DFT-PBEsol predicts that tetragonal CaMgCo2N2 in #115 has a volume of 13 Å³/atom.
GW (G₀W₀@r2SCAN) predicts that triclinic NaLiTi2H2F12 in #1 (start: r²SCAN) has a calculated band gap of 9.1 eV.
DFT-r2SCAN predicts that a (100)-oriented surface of triclinic Cs5CBr4 in #2 has a surface energy of 0.1 J/m2.
DFT-HSE06 gives CuNb2Br2F12 in P-1 a calculated band gap of 0.8 eV.
r2SCAN+rVV10 gives orthorhombic MnNi2 in #71 a volume of 11 Å³/atom.
As measured, CuGaSe2 (I-42d) has a band gap of 1.7 eV (experimental value quoted from Samanta). DFT-r2SCAN predicts that chalcopyrite copper gallium selenide has a calculated band gap of 0.5 eV.
r2SCAN+rVV10 predicts that a (100)-oriented surface of tetragonal RbInO2 in #122 has a surface energy of 1.1 J/m2.
DFT-r2SCAN gives orthorhombic Ca2In5Bi in #55 a formation energy of -0.4 eV/atom.
DFT-r2SCAN gives cubic Mo3Co2C in #213 a density of 9.29 g/cm³, an energy above competing phases of 126 meV/atom, a cohesive energy of 5.60 eV/atom and a states at Fermi level of 0.87 per eV per atom.
r2SCAN+rVV10 gives a (3-1-21)-oriented surface of rhombohedral Cs7Sn7SbSe12 in #146 (remark: perhaps lowered by a distortion) a surface energy of 0.2 J/m2.
DFT-r2SCAN predicts that rhombohedral Mn3Ru4Ir9 in #166 has a shear modulus of 186 GPa and a Young's modulus of 460 GPa.
DFT-r2SCAN gives beta-W-type Nb3In a magnetic moment of 0.0 μB/atom.
DFT-r2SCAN predicts that orthorhombic GaNbWO6 in #65 (non-spin-polarized) has a density of 7.49 g/cm³ and a cohesive energy of 6.17 eV/atom.
DFT-r2SCAN gives monoclinic BaTiP2 in #15 a volume of 28 Å³/atom.
r2SCAN+rVV10 predicts that MnSb2Se5 in Cc has a magnetic moment of 0.4 μB/atom.
Measurements on CoO (Fm-3m) find a density of 6.438 g/cm³ (298 K). r2SCAN+U+rVV10 gives zinc-blende cobalt monoxide a density of 5.30 g/cm³.
DFT-r2SCAN gives monoclinic GaSi3N5 in #4 a volume of 11 Å³/atom.
r2SCAN+rVV10 predicts that trigonal Sc3TiMnP5 in #156 has a formation energy of -1.3 eV/atom.
DFT-r2SCAN predicts that orthorhombic ZrOsB4 in #55 has a formation energy of -0.6 eV/atom.
AMSET (on r2SCAN's bands) gives tetragonal MgGaAlSnAs4 in #82 (light: sun, lifetime: 1, gap: HSE06, bands: semilocal) a mobility of electrons in the cell of 2068.7 cm²/(V s) and a mobility of holes in the cell of 155.4 cm²/(V s).
DFT-r2SCAN predicts that a (112)-oriented surface of orthorhombic Co5Ga6 in #71 has a surface energy of 1.6 J/m2.
DFT-r2SCAN predicts that tetragonal Ba2ReO3N in #107 has a formation energy of -2.0 eV/atom.
DFT-r2SCAN predicts that monoclinic LaYTa2O8 in #5 has a formation energy of -3.5 eV/atom.
DFT-r2SCAN predicts that cubic WRe in #227 has a magnetic moment of 0.0 μB/atom.